Hf2ZrC2N (space group P-3m1), (11-20) surface, 4.9 Å film | r2SCAN meta-GGA | surface formation energy 3.67 J/m2
KAuSe (space group Cmcm, no. 63), substitutional Hg impurity at the Au site (Hg_{Au}), 1 out of 8 | r2SCAN meta-GGA | substitution energy E_sub 1.08 eV
Ni3Cu (space group C2/m), (010) surface, 3.7 Å film | r2SCAN meta-GGA | WF 4.35 eV
BaTeSe (space group Imm2), (100) surface, 8.7 Å film | HSE06 hybrid DFT (remark: doubtful) | WF 4.70 eV
Cd2ZnSe3 (space group P3m1, no. 156), substitutional Ag impurity at the Cd site (Ag_{Cd}) (site 2 of 2), 1 out of 8 | GGA-PBEsol (remark: doubtful: the moment doesn't fit the electron count, so bands are partly filled on this k-mesh) | total magnetic moment per cell 0.545 μB | largest local spin magnetic moment μ_spin 0.078 μB
IrNi5 (space group P-62m, no. 189), neutral vacancy on the Ir sublattice (V_{Ir}), calculated in a cell of 36 atoms | r2SCAN meta-GGA | N(E) within ~0.4 eV of EF 1.180 states/eV per atom | spin polarisation in the vicinity of the Fermi level -69.54 % | total magnetic moment per cell 28 μB | largest local spin magnetic moment μ_spin 0.909 μB
Ca3SiO (space group Imma), P substituting for Si, 1 in 8 | GGA-PBEsol | calculated gap between the highest occupied and lowest unoccupied levels 0.000 eV
hcp Al (space group P63/mmc, no. 194), substitutional Nb dopant (Nb_{Al}), x_Nb = 2.08% | GGA-PBEsol (remark: doubtful: the k-mesh, or the interpolation on it, may be too coarse) | N(E) within ~0.4 eV of EF 0.414 states/eV per atom
SrMgPd2(11-20) (space group R-3m, no. 166), 6.8 Å thick film | r2SCAN+rVV10 | N(E) within ~0.2 eV of EF 0.480 states/eV per atom
GaAl6As7 (space group I-4m2, no. 119), neutral vacancy on the As sublattice (V_{As}) (site 4 of 4), 28 atoms per supercell, pure elements as reference | GGA-PBEsol | E_form 3.58 eV
Ta2NbO6 (space group P42/mnm, no. 136) | MACE-MPA-0 (machine-learned potential) | frequency of the lowest Γ-point optical mode (negative values denote imaginary frequencies) 12.40 cm⁻¹
AuZn5 (space group P-62m), (10-10) surface, 4.1 Å film | GGA-PBEsol | N(E) within ~0.2 eV of EF 0.389 states/eV per atom
ordered Sc0.5Ga0.5N (space group P3m1, no. 156), substitutional Sn impurity at the Ga site (Sn_{Ga}), 1 out of 9 | r2SCAN meta-GGA | cell parameter a 3.414 Å | cell length c 5.252 Å | average distance from the impurity site to the 4 nearest atoms 2.148 Å | volumetric strain based on volume per atom 2.189 %
monoclinic ZnMoO4 | r2SCAN+rVV10 | volume per atom 10.8 Å³ per atom [observed: ZnMoO4 (P-1): volume 14.27 Å³/atom (diffraction)]
Ti3IrCo2 (space group P4/mmm, no. 123), neutral vacancy on the Ti sublattice (V_{Ti}) (8-fold site), calculated in a cell of 24 atoms | GGA-PBEsol | average nearest-neighbor outward relaxation at the defect site 0.035 Å | largest host-atom relaxation distance 0.103 Å
Ca4ZnAl (space group P4/mmm, no. 123) | HSE06 hybrid DFT | N(E) within ~0.4 eV of EF 0.571 states/eV per atom
Sc2AsSb (space group R-3m), Ge substituting for Sb, 1 in 7 | HSE06 hybrid DFT (remark: doubtful: it includes the strain energy of another functional's geometry) | substitution energy E_sub 0.98 eV
TaPt (space group P4/nmm, no. 129), neutral antisite Pt on the Ta sublattice (Pt_{Ta}), in the platinum-rich limit, using a cell of 32 atoms | SevenNet-0 (machine-learned potential) | E_form -0.90 eV
L12 Pt3In (space group Pm-3m), Bi substituting for Pt, 16.7% Bi | r2SCAN meta-GGA | average distance from the impurity site to the 12 nearest atoms 2.960 Å | volumetric strain based on volume per atom 10.41 %
Ga2S2Te, As substituting for Te in a sheet, 1 in 12 | rev-vdW-DF2 | N(E) within ~0.4 eV of EF 0.233 states/eV per atom
Ca2AgAl7 (space group P-4m2), Li substituting for Ag, 1 in 4 | SOGGA (remark: doubtful: it includes the strain energy of another functional's geometry) | substitution energy E_sub 0.40 eV
HfTi2Se6 (space group P-31m) | rVV10 | volume per atom 23.6 Å³ per atom
MgPb4Se5 (space group C2/m), Ga substituting for Pb (site 1 of 2), 1 in 12 | HSE06 hybrid DFT (remark: doubtful: a missing or small moment may come from starting with too little spin, or none) | calculated largest eigenvalue gap in the neighborhood of the Fermi level 0.313 eV | calculated gap between the highest occupied and lowest unoccupied levels 0.000 eV | total magnetic moment per cell 0.000 μB | largest local spin magnetic moment μ_spin 0.000 μB
Hg3SSe2 (space group Cc) | SCAN+rVV10 (remark: doubtful: it includes the strain energy of another functional's geometry) | formation energy per atom -0.18 eV/atom
Hf2Cu2Ga(101) (space group P4/mbm, no. 127), 13.2 Å thick film | HSE06 hybrid DFT | N(E) within ~0.2 eV of EF 0.470 states/eV per atom
Cd4HgS3Se2 (space group Imm2) | GW (G₀W₀@r2SCAN) | calculated VBM–CBM gap 1.37 eV
InGa2As2Sb (space group I-4m2), Mg substituting for Ga, 1 in 10 | GGA-PBEsol (remark: doubtful) | total magnetic moment per cell 0.213 μB | largest local spin magnetic moment μ_spin 0.025 μB
Ta5Nb (space group R-3m, no. 166) | r2SCAN meta-GGA | formation energy per atom 0.11 eV/atom
Co2AgCu(11-20) (space group R-3m, no. 166), 5.2 Å thick film | HSE06 hybrid DFT | N(E) within ~0.2 eV of EF 0.282 states/eV per atom | spin polarisation in the vicinity of the Fermi level -12.67 % | largest local spin magnetic moment μ_spin 2.083 μB
ZnSnSb2 (space group I-42d, no. 122), substitutional Cr impurity at the Sn site (Cr_{Sn}), 1 out of 8 | r2SCAN meta-GGA | average distance from the impurity site to the 4 nearest atoms 2.676 Å | volumetric strain based on volume per atom -1.432 %
MoRu2, (0001) film, about 13 Å thick, with Fe for the outermost Ru | r2SCAN meta-GGA | net magnetic moment μ 0.96 Bohr magnetons per atom
ZrTaV4 (space group F-43m, no. 216), neutral antisite vanadium on the Ta sublattice, 24 atoms per supercell, pure elements as reference | r2SCAN-L (remark: doubtful: it includes the strain energy of another functional's geometry) | E_form 0.78 eV